Simulation summary

Formula & Symmetry & System & experiment & Method & Result \\
\hline
2H-CuGaO2 & P63/mmc & - & - & PBE & minimum optical phonon frequency ω_min at the Γ point (imaginary modes negative) 52.59 cm^-1 \\
Co3Pt2Ni3 & Pm & - & - & EAM (force field) & volume 12 Å³ per atom \\
titanium orthosilicate & #65 & biaxial ε_∥ = -1%, (001) plane & - & r2SCAN & volume 9 Å³ per atom \\
ordered InP0.5As0.5 & #156 & biaxial ε_∥ = +1%, (0001) plane & - & LDA & volume 26 Å³ per atom \\
Au2CuGe3 & #164 & biaxial ε_∥ = +1.5%, (0001) plane & - & PBE & unit cell dimension a 4.063 Å; cell parameter along the c axis 16.02 Å; calculated density 9.793 g/cm³; mean nearest-neighbor separation 2.630 Å; smallest first-neighbour distance of germanium 2.605 Å; longest Ge–X distance (X = first-shell neighbor) 2.758 Å \\
orthorhombic manganese phosphide & - & [010] axis strained uniaxially by +1.5% & unstrained MnP (Pnma): volume 12.34 Å³/atom (diffraction) & PET-OMat-S (machine-learned potential) & volume 12 Å³ per atom \\
K2TaNbO6 & #6 & - & - & PBEsol & volume 13 Å³ per atom \\
CaBSiN & P4/nmm & - & - & PET-OMAD-S (machine-learned potential) & second-order elastic constant C11 165.6 GPa; second-order elastic constant C12 92.80 GPa; second-order elastic constant C13 48.34 GPa; second-order elastic constant C33 267.1 GPa; second-order elastic constant C44 -12.67 GPa \\